When SnC9Si6 in P3m1 is calculated with GFN1-xTB (tight binding), the volume per atom is 11 Å3/atom.

When BaSnS2 in P21/c is calculated with DFT (PBE) (remark: doubtful: it includes the strain energy of another functional's geometry), the formation energy from the elements is -1.3 eV/atom.

We ran DFT (PBE) on Rb3CsCl3I in Pm-3m (+1% uniaxial strain along [110]) and found that its computed min. direct gap is 4.362 eV.

We ran MACE-MPA-0 (machine-learned potential) on Sr2AlBiO6 in P4/mmm (remark: without LO-TO splitting) and found that its highest-frequency Γ mode without LO–TO splitting is 725 cm⁻¹.

When Nb3VC2N2 in Cm is calculated with PET-OMat-S (machine-learned potential), the volume per atom is 11 Å3/atom.

We ran DFT-LDA on Ga3P2As in P3m1 (remark: without LO-TO splitting) and found that its highest-frequency Γ mode without LO–TO splitting is 373 cm⁻¹.

We ran DFT (PBE) on Fe2P-type barium dichloride (uniaxial [0001] strain of -1%) and found that its ΔE vs. the undeformed cell is 0.445 meV per atom and its uniaxial stress σ (positive in tension) is -0.361 GPa.

We ran r2SCAN meta-GGA on an isolated sheet of SnSSe (remark: doubtful) and found that its CBM depth below vacuum is 5.4 eV.

We ran vdW-DF-cx on platinum(IV) selenide (PtSe2) in P63/mmc and found that its formation energy from the elements is 0.1 eV/atom.

When Cd8S4Se3Te in P3m1 is calculated with MACE-MPA-0 (machine-learned potential), the Hill-averaged shear modulus G_H is 13.51 GPa, the E_Hill is 36.69 GPa, the single-crystal elastic constant C11 is 61.32 GPa, the single-crystal elastic constant C12 is 36.78 GPa, the single-crystal elastic constant C13 is 29.16 GPa and the single-crystal elastic constant C33 is 73.00 GPa.

When NiAs-type barium monoxide in P63/mmc (biaxially strained by +1% in the (0001) plane, cell otherwise fixed) is calculated with r2SCAN meta-GGA, the ΔE vs. the undeformed cell is 2.264 meV per atom and the average in-plane normal stress (+ tensile, − compressive) is 1.728 GPa.

When AuSbSSe in Amm2 (at 1 GPa) is calculated with DFT (PBE), the computed energy band gap is 0.0 eV.

When Sc2AlGa3Sb6 in Cm (at 1.5 GPa) is calculated with DFT (PBE), the density of electronic states g(E) within roughly 0.4 eV on either side of the Fermi level is 0.466 states/eV per atom.

We ran DFT (PBE) on Cu in Fm-3m and found that its bulk modulus K is 140 GPa. Measurements on it find a bulk modulus of 138 GPa (293 K).

We ran DFT (PBEsol) on YAg2InH8 in I-4 and found that its volume per atom is 10 Å3/atom.

When LaSb3O8 in Cm (on the lattice of LaBi3O8) is calculated with DFT (PBEsol), the mean nearest-neighbor separation is 2.055 angstrom and the mean first-shell distance at the Sb site is 2.195 angstrom.

We ran DFT (PBE) on CsBa2AsBr2 in P-6m2 (under biaxial strain of +1.5% in the (0001) plane) and found that its out-of-plane strain normal to (0001) is -0.744 %.

When titanium(IV) sulfide (TiS2) in P-3m1 (uniaxial [1-100] strain of -2.4%) is calculated with PBE+D3(BJ), the volume per atom is 18 Å3/atom. In experiments on unstrained TiS2 (P-3m1), the volume is 19.14 Å³/atom (diffraction).

We ran DFT (PBEsol) on Ga3AlN4 in Pm (ordered, space group Pm, 33% unlike pairs) and found that its volume per atom is 11 Å3/atom.

When WMo3S4Te4 in Pm (biaxially strained by +3% in the (001) plane, cell otherwise fixed) is calculated with MS2, the computed energy band gap is 0.4 eV.

We ran PBE+D3(BJ) on sodium bisulfide (NaSH) in P21/m and found that its relative total energy (Pbcm phase taken as zero) is -4.71 meV per atom.

When TaNbP2 in P3m1 is calculated with PET-OMAD-S (machine-learned potential), the formation energy from the elements is -0.6 eV/atom.

When Cs2CuBiBr6 in P4/mmm is calculated with PET-MAD-S 1.6 (machine-learned potential), the lowest zone-center optical phonon frequency (negative if imaginary) is -90.57 cm⁻¹.

When Zn2GaAl3O8 in R-3m is calculated with DFT (PBEsol), the conduction-band effective mass is 0.32 m₀.